Simulation summary

MgZn3O4 [C2/m]
functional: DFT (LDA)
lattice parameter a: 9.840 Å
lattice parameter b: 2.975 Å
lattice constant c: 5.142 Å
calculated density: 6.374 g/cc
mean nearest-neighbour distance: 2.089 Å
cell angle beta (conventional cell): 100.0 °

Ga2 La1 Rh3 [P6/mmm], (0001) in-plane biaxial strain of +2%
functional: DFT-r2SCAN
remark: doubtful: the k-mesh, or the interpolation on it, may be too coarse
DOS within ~0.2 eV of EF: 0.526 states/eV per atom

In2 S1 Se1 [P6̄m2], (0001) in-plane biaxial strain of +1.5%
functional: PBE0@PBE
calculated minimum direct energy gap: 1.561 eV

Ga2 N3 Sc1 [P6₃mc], under uniaxial strain of +0.8% in the [112̄0] direction
functional: optB86b-vdW
calculated Eg: 2.03 eV

Co1 Fe2 Pt1 [P2/m]
functional: DFT-r2SCAN
net magnetization: 2.03 μ_B/atom

K1 Mn1 O6 Si2 [C2/c]
functional: PBE+U
largest local spin magnetic moment μ_spin: 3.920 μ_B

1:2 ordered perovskite Ba₃MgNb₂O₉
functional: SevenNet-l3i5 (machine-learned potential)
atomic volume: 14.3 Å³/atom
lab value: volume 13.64 Å³/atom (diffraction)

Ge3 Se2 Sn1 Te2 [Pm], (001) in-plane biaxial strain of -1.5%
functional: DFT (LDA)
remark: doubtful: the gap is so narrow that the bands may be crossed or inverted
calculated minimum direct energy gap: 0.399 eV

Hf2Mo2C3N [R3m]
functional: PET-MAD-S 1.6 (machine-learned potential)
atomic volume: 11.2 Å³/atom

Mo3 N4 W1 [P6̄m2], (0001) in-plane biaxial strain of -1.5%
functional: DFT-PBE
atomic volume: 9.9 Å³/atom

Mn2 O9 Ru2 Sr1 [Cmcm]
functional: DFT-r2SCAN
net magnetization: 0.95 μ_B/atom

Ni2 Pd1 [P6₃/mmc]
functional: PET-OMat-S (machine-learned potential)
formation energy: 0.16 eV/atom

In3PAsSb [Imm2]
functional: DFT-PBE
remark: without LO-TO splitting
top zone-centre optical mode: 273 cm^-1

Pb2 S1 Se1 [R3̄m]
functional: DFT-r2SCAN
calculated Eg: 0.66 eV
lab value: PbS0.5Se0.5 (alloy, Fm-3m): band gap 0.33 eV (300 K)

Cd1 Sb2 Si1 [P4/mmm]
functional: DFT-PBEsol
remark: without LO-TO splitting
top zone-centre optical mode: 138 cm^-1

Te [Pm3̄m]
functional: r2SCAN+rVV10
atomic volume: 32.0 Å³/atom
lab value: Te (P3121): volume 33.94 Å³/atom (diffraction)

Al1 C2 Mo1 Ti2 [P6₃mc]
functional: DFT-PBE
atomic volume: 12.5 Å³/atom

Cd7 Mg1 Se3 Te5 [Cm], under uniaxial strain of +1% in the [010] direction
functional: DFT-PBE
atomic volume: 33.6 Å³/atom

Li1 Na1 S2 [P6₃/mmc], (0001) in-plane biaxial strain of +1.5%
functional: DFT-PBEsol
lattice parameter a: 4.195 Å
lattice constant c: 10.25 Å
calculated density: 1.999 g/cc
mean nearest-neighbour distance: 2.437 Å
min. Li–1NN distance: 2.646 Å
d_max from Li to its first coordination shell: 2.646 Å

Al2 Cu1 Ir1 Sc4 [R3̄m], (0001) in-plane biaxial strain of -0.5%
functional: DFT-PBE
strain perpendicular to the (0001) plane: 0.254 %

Co1 Ni1 Si4 [P4/mmm], under uniaxial strain of +1% in the [001] direction
functional: DFT-PBE
remark: without LO-TO splitting
top zone-centre optical mode: 399 cm^-1

Ga5 Ge1 Zn2 [P3m1]
functional: DFT-PBEsol
formation energy: 0.11 eV/atom

InSe [I4/mcm]
functional: DFT-PBEsol
remark: doubtful
lowest zone-center optical phonon frequency (negative if imaginary): -50.55 cm^-1

V2 W1 [Fd3̄m], lattice parameters set to TaV₂ values
functional: DFT-PBE
mean nearest-neighbour distance: 2.667 Å
mean W-site bond distance (CN = 16): 2.990 Å